Al12As9P2Sb (Pm, #6) / PET-MAD-S 1.6 (machine-learned potential) / K0 67 GPa
ordered WS0.5Se1.5 (C2/m, #12), two-dimensional structure, 2L / HSE06@PBE / electron affinity (EA) 3.6 eV
C6Ta5Zr (P-3m1, #164), B at the C position (site 3 of 3), 16.7% B substitution / optB88-vdW / density of states within about 0.4 eV of the Fermi energy 0.308 states/eV per atom
S4Se2Sn3 (P-3m1, #164), Al at the Sn position (next to 6 S), substituted fraction x = 1/12 / PBE+D3(BJ) / a-axis lattice constant 3.720 angstrom / cell parameter along the c axis 17.18 angstrom / mean distance between the dopant and its 6 nearest neighbours 2.479 angstrom / atomic volume change ΔΩ/Ω0 -3.419 %
YCI, sheet / r2SCAN / work function 4.4 eV
SnCuO2 (P4mm) / LDA (remark: doubtful: it relaxed to a cell whose proportions differ from the given one's by over 8%) / average volume per atom 14 Å³/atom
BiSb3Se4Te2 (Pm, #6), two-dimensional structure, 2L / LDA (remark: doubtful) / VBM depth below vacuum 5.4 eV
indium metal (P63/mmc, #194), (0001)-oriented surface, d_slab = 13.6 Å / PBEsol / theoretical VBM–CBM gap 0.0 eV [measured: bulk In (I4/mmm): band gap = 0 eV (a metal, no gap)]
platinum(IV) fluoride (Fdd2, #43) / PBE / heat of formation -1.2 eV/atom [measured: formation enthalpy = -1.412 eV per atom (at 298 K, by solution calorimetry)]
L10 GaMn (P4/mmm, #123), (110)-oriented surface, d_slab = 3.8 Å / AM05 / work function 4.2 eV
MoRu (P-6m2), (11-20) surface, 9.7 Å film / PBE / nearest-neighbor distance averaged over all atoms 2.607 angstrom / distance between the top and bottom atomic planes of the slab 8.034 angstrom / minimum atomic pair distance r_min 2.557 angstrom
CaCu2Se4Sn (I-4, #82) / PBEsol / a-axis lattice constant 5.823 angstrom / cell parameter along the c axis 11.97 angstrom